[GW (G0W0@PBE)] antifluorite potassium hexachloroplatinate(IV): calculated E_gap = 4.01 eV
[DFT-PBE] CrAlC (space group No. 166): calculated E_gap = 0.00 eV
[HSEsol] TiGeO4 (space group No. 14): calculated E_gap = 3.10 eV
[DFT-r2SCAN] TiTa5Ru6 (space group P2/m), at 3 GPa: calculated E_gap = 0.00 eV
[PW91] MnFeCo6 (space group No. 123): calculated E_gap = 0.00 eV
[DFT-r2SCAN] Ta2S5 (space group Cmmm), at 3 GPa: calculated E_gap = 0.00 eV
[PBE+D3(BJ)] Sb4Se3Te3 (space group Cm) (remark: doubtful: the gap is so narrow that the bands may be crossed or inverted): calculated E_gap = 0.07 eV [lab value: Sb2Se1.5Te1.5 (alloy): optical gap 0.09 eV (optical properties)]
[DFT (LDA)] beta-BaCu2S2, +2% uniaxial strain along [100]: calculated E_gap = 0.31 eV [lab value: unstrained BaCu2S2 (phase not stated): band gap 2.3 eV]
[DFT (LDA)] ZrNbPt2 (space group No. 38): calculated E_gap = 0.00 eV
[GW (G0W0@PBE)] zinc-blende AlP (space group F-43m), -2.4% biaxial strain in the (110) plane: calculated E_gap = 1.99 eV [lab value: unstrained AlP (zinc blende, F-43m): band gap 2.43 eV (298 K)]
[HSE03] PbZnSSe (space group No. 187): calculated E_gap = 0.00 eV
[GFN1-xTB (tight binding)] alpha-silicon nitride, -2.25% biaxial strain in the (0001) plane, other dimensions held: calculated E_gap = 5.13 eV [lab value: unstrained Si3N4 (P31c): optical gap 5.6 eV (powder, diffuse reflectance edge)]
[PBE+D3] CsCuSnN2 (space group P-4m2): calculated E_gap = 0.00 eV
[optB88-vdW] Zr3Se4Te2 (space group No. 12), at 1.5 GPa: calculated E_gap = 0.00 eV
[revPBE] TiTaAl2 (space group No. 47): calculated E_gap = 0.00 eV
[GW (G0W0@PBEsol)] BAlAs2 (space group No. 156): calculated E_gap = 0.76 eV
[DFT-PBE] Cd2SnMgO4 (space group P4mm): calculated E_gap = 0.22 eV
[HSE06@PBE] rock salt lithium fluoride, at 5 GPa: calculated E_gap = 12.18 eV [lab value: LiF (rock salt, Fm-3m) at ambient pressure: band gap 13.7 eV (mostly low-temperature values)]
[DFT-HSE06] KY2CuS4 (space group Cmcm), -1% biaxial strain in the (001) plane: calculated E_gap = 1.80 eV
[HSE06@PBE] K3SbTe4 (space group No. 161), -2.4% uniaxial strain along [11-20]: calculated E_gap = 1.04 eV
[DFT-HSE06] MgSnBi2 (space group No. 160): calculated E_gap = 0.00 eV
[HSE06@PBE] Mg2GeSiO6 (space group R3), R3 order with 75% unlike pairs: calculated E_gap = 5.16 eV
[HSE06@PBE] tetragonal bismuth chloride oxide: calculated E_gap = 3.63 eV [lab value: band gap 3.21 eV (undoped)]
[GW (G0W0@PBE)] WSSe (space group No. 187), at 4.5 GPa: calculated E_gap = 0.73 eV [lab value: WSSe (P3m1): optical gap 1.9 eV (film, 1 layer, 0 K, photoluminescence)]